Computed values

Within r2SCAN meta-GGA, VTi2SiC4 (P3m1) is found to have a calculated density of 3.876 g/cc, a ⟨d$_{NN}$⟩ of 1.943 Å, a lattice parameter along the a axis of 3.238 Å, a unit-cell edge length c of 10.51 Å and an average distance from the V site to its 4 nearest neighbors of 1.960 Å.
1T-hafnium diselenide (P-3m1, No. 164) (+5.4% shear deformation between [1-100] and [11-20]) was studied in HSE06 hybrid DFT, where its calculated VBM–CBM gap equals 0.89 eV. Measurements on unstrained HfSe2 (1T octahedral layered, P-3m1) find a band gap of 1.13 eV.
MnFePt$_2$Ni$_4$ (C222, No. 21) was studied in HSE06 hybrid DFT, where its volume equals 13.1 Å³ per atom.
TiPtHg (P4/nmm, No. 129) was studied in vdW-DF2 (remark: doubtful: it relaxed to a cell whose proportions differ from the given one's by over 8%), where its volume equals 20.4 Å³ per atom.
Within r²SCAN+rVV10, Sb$_3$Se$_2$ (I4/mmm, No. 139) is found to have an electronic DOS in a window of about ±0.2 eV centered on the Fermi energy of 0.505 states/eV per atom.
Within r2SCAN meta-GGA, PtZn$_3$ (P4/mmm, No. 123) is found to have a calculated density of 11.31 g/cc, a ⟨d$_{NN}$⟩ of 2.666 Å, a lattice parameter along the a axis of 2.852 Å, a unit-cell edge length c of 7.062 Å and an average distance from the Zn site to its 12 nearest neighbors of 2.744 Å.
ordered In$_{0.5}$Ga$_{0.5}$S$_{0.75}$Se$_{0.25}$ (R3m, No. 160) (-1% (0001) biaxial strain) was studied in r²SCAN+D3(BJ), where its E$_{strained}$ − E$_{unstrained}$ equals 1.778 meV/atom and its half-trace of the in-plane stress tensor (compression negative) equals -1.171 GPa.
Within DFT-LDA, Ca$_2$AlF$_8$ (C2/m, No. 12) is found to have an electronic DOS in a window of about ±0.4 eV centered on the Fermi energy of 1.065 states/eV per atom.